{"formula": "elpasolite-type AlF6NaRb2", "xc": "revPBE+D3(BJ)", "formation energy [eV/atom]": -3.18}
{"formula": "monoclinic CoK3O17Ti7", "sg": "Cm, #8", "xc": "PBE+U", "largest spin moment on one atom [μB]": 0.000}
{"formula": "rock-salt GeSe", "sg": "Fm-3m", "experimental value": "a = 5.73 Å (high-temperature cubic B1); GeSe (orthorhombic, Pnma): density 5.6 g/cm³ (298 K)", "xc": "DFT-PBEsol", "lattice constant a [Å]": 5.559, "density [g/cm³]": 5.861, "mean distance to the nearest neighbour [Å]": 2.780}
{"formula": "cubic AlHfPd", "sg": "F-43m, #216", "xc": "DFT-PBEsol", "bulk modulus [GPa]": 130}
{"formula": "tetragonal PPbSbZn2", "sg": "P4mm, #99", "case": "at 1 gigapascals", "xc": "DFT-r2SCAN", "volume [Å³/atom]": 24.9}
{"formula": "MgCdSe2", "sg": "P3m1", "case": "on the lattice of MgZnSe2", "xc": "DFT (LDA)", "elastic constant C11 [GPa]": 80.64, "elastic constant C12 [GPa]": 100.5, "elastic constant C13 [GPa]": 76.16, "elastic constant C33 [GPa]": 109.8, "elastic constant C44 [GPa]": 6.91}
{"formula": "monoclinic AlInN2", "sg": "Cm, #8", "case": "+1.2% [010] uniaxial strain", "xc": "DFT-r2SCAN", "lattice constant a [Å]": 12.15, "lattice constant b [Å]": 3.346, "lattice constant c [Å]": 7.894, "density [g/cm³]": 5.460, "mean distance to the nearest neighbour [Å]": 1.957, "shortest distance from Al to its first shell of neighbours [Å]": 1.874}
{"formula": "orthorhombic Al7As2N2P3", "sg": "Imm2, #44", "xc": "GFN1-xTB (tight binding)", "bulk modulus [GPa]": 73}
{"formula": "alpha-alane (AlH3)", "experimental value": "AlH3 (Pnnm): volume 9.52 Å³/atom (293 K, diffraction)", "xc": "PW91", "volume [Å³/atom]": 8.5}
{"formula": "ferroelectric LiNbO3", "sg": "R3c", "case": "+3% biaxial strain in the (0001) plane, other dimensions held", "experimental value": "unstrained LiNbO3 (trigonal, R3c): band gap 4.0 eV", "xc": "DFT-PBEsol", "calculated band gap [eV]": 3.15}
{"formula": "wurtzite AsB", "sg": "P6_3mc, #186", "case": "biaxial ε∥ = +1.2%, (0001) plane", "xc": "DFT-r2SCAN", "energy relative to the unstrained cell [meV/atom]": 4.668, "mean in-plane stress, positive in tension [GPa]": 4.545}
{"formula": "orthorhombic CaCl2", "sg": "Pnnm, #58", "case": "biaxial ε∥ = +1.2%, (010) plane", "experimental value": "unstrained CaCl2 (deformed rutile, Pnnm): static permittivity 10.5", "xc": "DFT-PBE", "remark": "doubtful: the cell may not be fully relaxed", "static dielectric constant": 7.3}
{"formula": "hexagonal LaBr3", "sg": "P63/m", "experimental value": "volume 30.98 Å³/atom (diffraction)", "xc": "PBE+D3(BJ)", "volume [Å³/atom]": 30.6}
{"formula": "monoclinic BIn4P5", "sg": "Cm, #8", "case": "biaxial ε∥ = -1%, (001) plane", "xc": "DFT-PBE", "mean electron effective mass [m_e]": 0.31}
{"formula": "CaF2-type Al2Pt", "xc": "DFT-PBEsol", "remark": "without LO-TO splitting", "highest zone-center phonon frequency [cm-1]": 298}
{"formula": "ThCr2Si2-type As2BaRh2", "xc": "DFT-r2SCAN", "density of states within about 0.2 eV of the Fermi level [states/eV per atom]": 0.609}